Band gap: theory against experiment

Ba3Lu4O9 (R3): calculated: GGA-PBEsol 3.42 eV; GW (G0W0@r2SCAN) 5.47 eV; HSE06 5.00 eV | expt.: 5.64 eV (powder, diffuse reflectance)
TaGe2 (P6222): calculated: HSE06 0.00 eV; GGA-PBE 0.00 eV; GGA-PBEsol 0.00 eV | expt.: 0 eV (C40, a metal, no gap)
KSnSb (P63mc): calculated: HSE06 0.72 eV; GW (G0W0@PBE) 0.41 eV; GGA-PBEsol 0.28 eV | expt.: 0.54 eV (optical gap, from a Tauc plot for an indirect gap, at an unstated temperature, by diffuse reflectance)
Ba5Ta4O15 (P-3m1): calculated: PBE0 5.39 eV; GGA-PBEsol 3.07 eV; HSE06 4.55 eV | expt.: 3.9 eV (layered perovskite type, powder)
SrGeOS2 (P212121): calculated: r²SCAN 3.74 eV; HSE06 4.39 eV; r2SCAN+rVV10 3.70 eV | expt.: 3.9 eV (298 K, UV-vis diffuse reflectance)
fcc Ar (Fm-3m): calculated: LDA 8.39 eV; HSE06 10.41 eV; GGA-PBEsol 8.55 eV | expt.: 14.17 eV (solid, exciton absorption spectrum); 14.2 eV (exciton series limit in absorption and reflection)
α-Po: calculated: HSE06 0.00 eV; LDA 0.00 eV; SOGGA 0.00 eV | expt.: 0 eV (metallic, no gap)
orthorhombic PdS2 (Pbca): calculated: r²SCAN 0.37 eV; GGA-PBE 0.71 eV; GGA-PBEsol 0.00 eV | expt.: 0.8 eV (powder, upper end of quoted experimental range 0.7-0.8 eV); 0.7 eV
MoBe22 (Fd-3m): calculated: r²SCAN 0.00 eV | expt.: 0 eV (cubic, like Be22Re, a metal, no gap)
Sc5Re24 (I-43m): calculated: r²SCAN 0.00 eV | expt.: 0 eV (A12, a metal, no gap)
Cu2ZnSiTe4 (I-42m): calculated: PBE+D3 0.27 eV; rSCAN 0.51 eV; LDA 0.19 eV | expt.: 1.47 eV (stannite, 300 K, direct)
LiCl (Fm-3m): calculated: HSE06+D3 8.20 eV | expt.: 9.4 eV; 9.5 eV (rock-salt, approximate)